First-principles data

At the WC level, beta′-ZnAg (space group Pm-3m) shows a B0 of 126 GPa.

At the r2SCAN level, Mg3NiAs2O9 (space group C2/m, no. 12) shows a calculated lowest unoccupied minus highest occupied band energy on the Brillouin-zone sampling grid (can exceed the band gap, 0 if smaller than 0.1 eV) of 2.67 eV.

At the PBE level, chalcopyrite CdGeP2 (space group I-42d) shows a calculated bandgap energy of 0.89 eV. As measured, it has a band gap of 1.72 eV (chalcopyrite).

At the SevenNet-0 (machine-learned potential) level, Li2TaNbO6 (space group R3, no. 146) shows a volume of 11.0 Å3/atom.

According to CHGNet 0.3.0 (machine-learned potential), YCd4PO4 (space group P4/mmm, no. 123) (biaxial ε∥ = +0.8%, (001) plane) has a volume of 16.9 Å3/atom.

At the PBEsol level, SnGeSi2O8 (space group Cmmm, no. 65) (15 GPa) shows an average electron effective mass of 0.34 m_e.

According to r2SCAN+rVV10, WMoIrO9 (space group P4mm) has a calculated bandgap energy of 0.00 eV.

According to PBEsol, Sc2GaBiO6 (space group Cm, no. 8) has an average electron effective mass of 1.15 m_e.

According to AM05, In5GaAs6 (space group Cm) has a heat of formation of -0.23 eV atom⁻¹.

At the PBEsol level, Y2Sc3N5 (space group C2/m, no. 12) shows a volume of 12.5 Å3/atom.

At the r2SCAN level, BaSrHfZrO6 (space group P2/m) (at 6 GPa) shows an average electron effective mass of 0.52 m_e.

According to r2SCAN, CsTe2Se6 (space group R-3m) has an average DOS within approximately ±0.4 eV of the Fermi level of 0.468 states/eV per atom.

According to PBE+D3, anti-Ruddlesden–Popper Ca4As2O has an average electron effective mass of 0.26 m_e.

At the PET-OMat-S (machine-learned potential) level, tetragonal titanium(II) hydride shows a B0 of 130 GPa. Experiment gives it a bulk modulus of 142 GPa (powder, synchrotron X-ray diffraction to 90 GPa).

At the SCAN level, La4PbSb2 (space group I-42d, no. 122) (biaxial ε∥ = +0.8%, (001) plane) (remark: doubtful: the average over energy may be far from the value at the Fermi level itself, and can even change the other way) shows an average DOS within approximately ±0.4 eV of the Fermi level of 0.832 states/eV per atom.

At the optB88-vdW level, V3B4 (space group Immm, no. 71) shows a volume of 8.5 Å3/atom. In the lab, V3B4 (Immm) shows a volume of 8.62 Å³/atom (295 K, diffraction).

According to PBE, In4GaP3Sb2 (space group Cm, no. 8) (remark: doubtful: it includes the strain energy of another functional's geometry) has a heat of formation of -0.15 eV atom⁻¹.

At the PBE+D3(BJ) level, AuSbSe2 (space group P4mm) (remark: doubtful) shows an average DOS within approximately ±0.2 eV of the Fermi level of 0.272 states/eV per atom.

At the PBE+D3(BJ) level, CuInF2Cl2 (space group P4mm) shows an average DOS within approximately ±0.2 eV of the Fermi level of 0.231 states/eV per atom.

At the PET-OMat-S (machine-learned potential) level, In5AlSb6 (space group Cm, no. 8) shows a wavenumber of the lowest-lying optical phonon at the Brillouin zone centre (negative if imaginary) of 24.47 cm⁻¹.

At the SevenNet-0 (machine-learned potential) level, BaPbHf2O6 (space group Amm2, no. 38) (remark: without LO-TO splitting) shows a highest optical phonon frequency at Γ of 760 cm⁻¹.

At the PBE+D3(BJ) level, Al3As2Sb (space group P3m1, no. 156) (at the lattice parameters of Ga3As2Sb) shows a calculated bandgap energy of 0.74 eV.

According to PET-OMat-S (machine-learned potential), SnSi6Ge7 (space group R3, no. 146) (biaxial ε∥ = -1.6%, (0001) plane) has a ΔE vs. the undeformed cell of 6.254 meV atom⁻¹ and an avg. in-plane stress (+ = tension) of -2.798 GPa.

According to PBE+D3(BJ), ordered MoSe1.25Te0.75 (space group Pm, no. 6) (biaxial ε∥ = -0.5%, (001) plane) has a calculated bandgap energy of 0.62 eV.